Calculated properties

Be$_{2}$Zn$_{3}$Se$_{3}$Te$_{2}$ (Cm) / PET-OMAD-S+D3(BJ) (machine-learned potential) (remark: without LO-TO splitting) / maximum zone-center phonon frequency (no LO-TO splitting): 532 cm-1
Zr$_{3}$Co$_{2}$Cu (P4/mmm) / MACE-MPA-0 (machine-learned potential) (remark: without LO-TO splitting) / maximum zone-center phonon frequency (no LO-TO splitting): 172 cm-1
Sn$_{6}$SSe$_{4}$Te (P3m1) / PET-OMat-S (machine-learned potential) (remark: without LO-TO splitting) / maximum zone-center phonon frequency (no LO-TO splitting): 198 cm-1
C$_{4}$H$_{21}$NO$_{6}$ (P2$_{1}$/m), at 1 GPa / CHGNet 0.3.0+D3(BJ) (machine-learned potential) (remark: without LO-TO splitting) / maximum zone-center phonon frequency (no LO-TO splitting): 3230 cm-1
PtCo$_{5}$Al$_{6}$ (Cmmm) / r2SCAN meta-GGA (remark: doubtful; without LO-TO splitting) / maximum zone-center phonon frequency (no LO-TO splitting): 409 cm-1
Ca2Ni4AgAs3 (P-4m2) / GGA-PBEsol (remark: without LO-TO splitting) / maximum zone-center phonon frequency (no LO-TO splitting): 280 cm-1
aluminium oxide (Pbca) / r2SCAN meta-GGA (remark: without LO-TO splitting) / maximum zone-center phonon frequency (no LO-TO splitting): 859 cm-1 [measured: Al2O3 (corundum, R-3c): highest zone-centre phonon = 751 cm⁻¹ (ceramic, Raman backscattering)]
Mg$_{2}$Sc$_{3}$AlO$_{8}$ (R$\bar{3}$m) / SevenNet-l3i5 (machine-learned potential) (remark: without LO-TO splitting) / maximum zone-center phonon frequency (no LO-TO splitting): 625 cm-1
CaPb$_{2}$Te$_{2}$Se (Immm) / PET-OMat-S (machine-learned potential) (remark: without LO-TO splitting) / maximum zone-center phonon frequency (no LO-TO splitting): 171 cm-1
Li$_{2}$CaMgCl$_{6}$ (R3) / SevenNet-l3i5 (machine-learned potential) (remark: without LO-TO splitting) / maximum zone-center phonon frequency (no LO-TO splitting): 293 cm-1
TaCo5Zn4 (P4/mmm) / GGA-PBEsol (remark: without LO-TO splitting) / maximum zone-center phonon frequency (no LO-TO splitting): 258 cm-1
YGaF6 (Fm-3m) / SevenNet-0 (machine-learned potential) (remark: without LO-TO splitting) / maximum zone-center phonon frequency (no LO-TO splitting): 610 cm-1
HgBe$_{4}$S$_{5}$ (I$\bar{4}$) / SevenNet-0 (machine-learned potential) (remark: without LO-TO splitting) / maximum zone-center phonon frequency (no LO-TO splitting): 540 cm-1
C$_{14}$H$_{16}$Ag$_{2}$N$_{6}$O$_{8}$ (P$\bar{1}$) / rVV10 (remark: without LO-TO splitting) / maximum zone-center phonon frequency (no LO-TO splitting): 3135 cm-1
Ba$_{7}$In$_{3}$O$_{2}$ (Cmmm) / GGA-PBEsol (remark: without LO-TO splitting) / maximum zone-center phonon frequency (no LO-TO splitting): 256 cm-1
Zr3V (Cmcm) / PET-OMat-S (machine-learned potential) (remark: without LO-TO splitting) / maximum zone-center phonon frequency (no LO-TO splitting): 246 cm-1
AgInSiSe$_{4}$ (I$\bar{4}$) / PET-OMAD-S (machine-learned potential) (remark: without LO-TO splitting) / maximum zone-center phonon frequency (no LO-TO splitting): 409 cm-1
W$_{2}$Nb$_{3}$Ni (Pmmm) / PET-OMat-S (machine-learned potential) (remark: without LO-TO splitting) / maximum zone-center phonon frequency (no LO-TO splitting): 215 cm-1
LiRhSi$_{2}$ (P4/nmm) / GGA-PBEsol (remark: without LO-TO splitting) / maximum zone-center phonon frequency (no LO-TO splitting): 466 cm-1
zinc polonide (Fm$\bar{3}$m) / PET-MAD-S 1.6 (machine-learned potential) (remark: without LO-TO splitting) / maximum zone-center phonon frequency (no LO-TO splitting): 60 cm-1
Mg4CdBeS6 (P2/m) / GGA-PBEsol (remark: without LO-TO splitting) / maximum zone-center phonon frequency (no LO-TO splitting): 387 cm-1
TeAsCl (C2/m) / PET-OMat-S+D3(BJ) (machine-learned potential) (remark: without LO-TO splitting) / maximum zone-center phonon frequency (no LO-TO splitting): 225 cm-1
CsMg$_{2}$Zn$_{2}$As$_{3}$ (Pmmm) / SevenNet-l3i5 (machine-learned potential) (remark: without LO-TO splitting) / maximum zone-center phonon frequency (no LO-TO splitting): 262 cm-1
Y$_{3}$SiN (Pm$\bar{3}$m) / r2SCAN meta-GGA (remark: without LO-TO splitting) / maximum zone-center phonon frequency (no LO-TO splitting): 464 cm-1